Calculations on a neutral missing Zr atom (VZr) (8-fold site) in Zr3GeO8 (I-42m, tetragonal) (24-atom cell, μi = μi(pure element)) with SevenNet-0 (machine-learned potential) yield a ΔEf of 16.32 eV. Experimentally, Te (P3121) has a bulk modulus of 23.3 GPa (298 K). Calculations on Te (C2, monoclinic) with r2SCAN+D3(BJ) yield a bulk modulus B of 22 GPa. Calculations on Sc2Hf2CuAg3 (I4mm, tetragonal) with LAK (remark: doubtful: it includes the strain energy of another functional's geometry) yield an enthalpy of formation of 0.10 eV atom⁻¹. Calculations on an InGaAlAs3(11-20) slab (P3m1, trigonal) (film 6.2 angstroms in thickness) with PBEsol yield a conduction band minimum below the vacuum level of 4.85 eV. With PBE, we obtain for VWSi4 (C2/m, monoclinic) a unit-cell edge length a of 8.472 angstrom, a cell parameter along the b axis of 3.199 angstrom, a c of 6.366 angstrom, a density of 7.208 g cm⁻³, a ⟨dNN⟩ of 2.582 angstrom and a lattice parameter β (conventional cell) of 112.1 deg. Calculations on B on the Si site (BSi) (next to 4 Si) in ordered Sn0.25Si0.75 (P-3m1, trigonal) (site fraction 1/24) with PBEsol yield a ΔE_sub of 0.78 eV. Calculations on an InN(10-10) slab (film 9.3 angstroms in thickness) with revPBE+D3(BJ) (remark: doubtful: it includes the strain energy of another functional's geometry) yield a surface energy γ of 1.59 J m⁻². Calculations on KLiTe (P4/nmm, tetragonal) with HSEsol yield a theoretical widest gap in the density of states around EF of 3.272 eV and a theoretical gap between the highest occupied and lowest unoccupied levels of 3.272 eV. With PBE+D3(BJ), we obtain for Ge on the Ga site (GeGa) (site 1 of 2) in AlInGa2S6 (R3, rhombohedral) (site fraction 1/6) (remark: doubtful: it includes the strain energy of another functional's geometry) a ΔE_sub of 1.24 eV. With vdW-DF2, we obtain for Ti2PBr (P-6m2, hexagonal) (remark: doubtful: it includes the strain energy of another functional's geometry) an enthalpy of formation of -0.78 eV atom⁻¹. With PBE, we obtain for the (101) surface of RuCuAl4 (P4/mmm) (10.0 Å film) (remark: doubtful) a DOS within ~0.2 eV of EF of 0.473 states/eV per atom. In experiments on Cu (fcc, Fm-3m), the mean surface energy is 1.7 J/m². Calculations on the (001) surface of Cu (Fm-3m) (8.9 Å film) with PET-MAD-S 1.6 (machine-learned potential) yield a surface energy γ of 1.77 J m⁻². With HSE06@PBE, we obtain for Cs2PbGeBr6 (I4/m, tetragonal) a theoretical Eg of 1.90 eV. Calculations on an In2CN(11-20) slab (R-3m, rhombohedral) (film 10.0 angstroms in thickness) with PBE yield a work function φ of 4.64 eV. In the lab, In2Te5 (C2/c) shows a volume of 35.19 Å³/atom (diffraction). Calculations on In2Te5 (I4/m, tetragonal) with PBE+D3(BJ) yield an average volume per atom of 34.0 Å^3/atom. As measured, InSe (layered, R3m) has an electron affinity of 4.45 eV (few layers). Calculations on a 2D form of ε-InSe (1-layer-thick film) with r2SCAN yield a conduction band minimum below the vacuum level of 4.25 eV. Calculations on InGa2P2As (Imm2) with PET-OMat-S (machine-learned potential) yield a modulus of rigidity (Hill average) of 37.71 GPa, a modulus of elasticity (Hill average) of 94.49 GPa, a νH of 0.253, a hardness (Vickers, empirical estimate) of 5.695 GPa, a vL (polycrystal) of 4.978 km/s and a transverse elastic wave velocity in the polycrystal of 2.863 km/s. Calculations on the (110) surface of zinc-blende HgSe (F-43m) (11.1 Å film) with PBE yield a surface energy γ of 0.14 J m⁻². Calculations on an ilmenite-type NaNbO3(10-11) slab (film 8.9 angstroms in thickness) with r2SCAN yield a conduction band minimum below the vacuum level of 2.52 eV. With r2SCAN+D3(BJ)-ATM, we obtain for the neutral Te self-interstitial (Te_i) in As2Te3 (C2/m, monoclinic) (Te-rich environment, 30 atoms per supercell) (remark: doubtful) a ΔEf of 2.16 eV. With PBE+D3, we obtain for Sn on the Bi site (SnBi) in NaBiH6 (R-3, rhombohedral) (site fraction 1/4) (remark: doubtful: it includes the strain energy of another functional's geometry) a ΔE_sub of -0.60 eV. With PBE, we obtain for a neutral Al vacancy (next to 6 Al, 2 Cu, 2 Mo and 2 W) in WMoCuAl5 (P4/mmm) (32-atom cell, from the pure elements) a ΔEf of 2.94 eV. Calculations on a TiGa3(1 1 1) slab (Pm-3m, cubic) (film 4.5 angstroms in thickness) with r2SCAN yield a DOS within ~0.2 eV of EF of 0.552 states/eV per atom. Calculations on a CoCu2(1 1 0) slab (I4/mmm, tetragonal) (film 6.9 angstroms in thickness) with r2SCAN yield a net spin moment of 0.60 Bohr magnetons per atom. Calculations on InGaSbBi (R3m, rhombohedral) with PBEsol yield an average volume per atom of 33.2 Å^3/atom. Calculations on a sheet of MoReS3Se (Pm) (1 layer) with LDA (remark: doubtful) yield a work function φ of 4.39 eV. With HSE06, we obtain for Cl on the S site (ClS) in WMoSTe3 (P3m1, trigonal) (biaxially strained by +2.4% in the ordered crystal's own (0001) plane, 1 out of 4) a maximum spin magnetic moment on a single atom of 1.032 Bohr magnetons. Calculations on a 2D form of Bi3SbTe6 (Pm, monoclinic) (1-layer-thick film) with PBEsol+D3(BJ) yield a valence band maximum below the vacuum level of 5.25 eV. Calculations on a LiOsO3(11-20) slab (R-3c, rhombohedral) (film 5.1 angstroms in thickness) with r2SCAN+rVV10 yield a DOS within ~0.2 eV of EF of 0.586 states/eV per atom. Calculations on a neutral missing Pt atom (VPt) (site 1 of 4) in ordered PtSi0.25Ge0.75 (Pm, monoclinic) (32-atom cell, μi = μi(pure element)) with PBE (remark: doubtful: it includes the strain energy of another functional's geometry) yield a ΔEf of 0.72 eV. Calculations on a 2D form of BN (P-6m2, hexagonal) (2L) with r2SCAN (remark: doubtful: it includes the strain energy of another functional's geometry) yield a cleavage energy of 0.10 J m⁻². With PBEsol, we obtain for a L10 TiGa(1 0 1) slab (film 9.1 angstroms in thickness) a surface energy γ of 1.76 J m⁻².